We ran PBE on Mg6S3SeTe2(10-10) surface [No. 157] (19.2 Å thick film) and found that its theoretical band gap is 2.36 eV.
We ran PBEsol on Cr2NbO8Ta [No. 44] and found that its theoretical band gap is 0.63 eV.
We ran HSE03 on AsIn2N [No. 31] (remark: doubtful: the step to a band edge, which was taken from another method's bands, may not hold here) and found that its theoretical band gap is 0.00 eV.
We ran HSE03 on alpha-lead monoxide [No. 129] and found that its theoretical band gap is 1.81 eV. Measurements on it find a band gap of 1.96 eV (α, direct).
We ran HSE06@PBE on the (11-20) surface plane of AlH3 (aluminium hydride) [No. 167] (11.2 Å thick film) (remark: doubtful: the step to a band edge, which was taken from another method's bands, may not hold here) and found that its theoretical band gap is 2.78 eV. When bulk AlH3 (R-3c) is measured, the optical gap is 3.72 eV (powder, UV-vis diffuse reflectance absorption edge).
We ran WC on Cl3HfI3Rb2 [No. 42] and found that its theoretical band gap is 2.33 eV.
When cubic cadmium(II) sulfide(110) surface [No. 216] (12.4 Å thick film) is calculated with PBEsol, the theoretical band gap is 1.47 eV. Experimentally, bulk CdS (sphalerite, F-43m) has a band gap of 2.4 eV.
When clinoenstatite-type magnesium metagermanate(001) surface (10.2 Å thick film) is calculated with r²SCAN, the theoretical band gap is 3.25 eV. As measured, bulk MgGeO3 (Pbca) has an optical gap of 5.68 eV (polycrystal, 295 K, diffuse reflectance).